First-principles data

Co6 Ta1 W1 (space group P4/mmm, #123) | GGA-PBE (remark: doubtful) | magnetic moment 0.12 μB/atom
Sr2MgGe2O7 (space group P-421m), +0.5% uniaxial strain along [001] | GGA-PBEsol (remark: doubtful) | mh* (harmonic average over directions) 5.646 m₀
Pb2TiSnO6 (space group Amm2) | GGA-PBEsol | mh* (harmonic average over directions) 0.560 m₀
Ca1 F4 Sr1 (space group R-3m, #166) | PET-MAD-S 1.6 (machine-learned potential) (remark: without LO-TO splitting) | highest phonon wavenumber at q = 0 (without LO–TO splitting) 321 cm⁻¹
rocksalt zirconium(IV) carbide (space group Fm-3m, #225), +1.6% biaxial strain in the (110) plane | r²SCAN | volumetric mass density 6.394 g/cc | mean distance to the closest neighbouring atom 2.367 Å | d_min(C–first shell) 2.367 Å | maximum distance from C to its first-shell neighbors 2.394 Å | lattice strain perpendicular to the (110) planes -0.765 %; vs measured: unstrained ZrC (cubic, Fm-3m): density 6.73 g/cm³ (293 K)
In1 Sn1 Te2 (space group P4/mmm, #123), +1% biaxial strain in the (001) plane, other dimensions held | r²SCAN | mean distance to the closest neighbouring atom 3.142 Å | d_min(Te–first shell) 3.142 Å | maximum distance from Te to its first-shell neighbors 3.189 Å
Ga1 In1 N2 (space group P3m1, #156), +2.4% shear strain between [0001] and [1-100] | LDA (remark: without LO-TO splitting) | highest phonon wavenumber at q = 0 (without LO–TO splitting) 668 cm⁻¹
Mn6 Sc1 Sn6 (space group P6/mmm, #191), no spin | GGA-PBEsol | a 5.231 Å | lattice parameter c 8.749 Å | volumetric mass density 8.706 g/cc | mean distance to the closest neighbouring atom 2.667 Å; vs measured: Mn6 Sc1 Sn6 (P6/mmm): a = 5.465, c = 8.961 Å (powder X-ray diffraction)
magnesium germanium nitride (MgGeN2) (space group R3m, #160), at 10 GPa | PET-OMAD-S (machine-learned potential) | volume per atom 11.2 Å³/atom
Al1 In1 P1 Sb1 (space group P3m1, #156) | LDA | mean density of states in a window of roughly ±0.2 eV centred on EF 0.084 states/eV per atom
WMoIrAg (space group Pmm2), -1.6% uniaxial strain along [100] | LDA | volume per atom 14.8 Å³/atom
Pt1 Rb2 S2 (space group Immm, #71), +1.5% biaxial strain in the (001) plane | GGA-PBE | maximum distance from S to its first-shell neighbors 2.410 Å | lattice strain perpendicular to the (001) planes -0.732 %
tetragonal bismuth iron oxide, +3% biaxial strain in the (001) plane | vdW-DF-C09 | computed band gap 0.48 eV
Cd1 Mn1 Te2 (space group Cm, #8), +1.5% uniaxial strain along [100] | GGA-PBE | volume per atom 34.1 Å³/atom
3C-SiC (space group F-43m), +2% uniaxial strain along [001] | GGA-PBEsol | strain energy Es 4.199 meV per atom | uniaxial tensile stress (negative in compression) 6.503 GPa
Al5 Cu3 Pt2 (space group P4/mmm, #123), +0.75% biaxial strain in the (001) plane | r²SCAN | strain energy Es 1.008 meV per atom | avg. in-plane stress (+ = tension) 1.408 GPa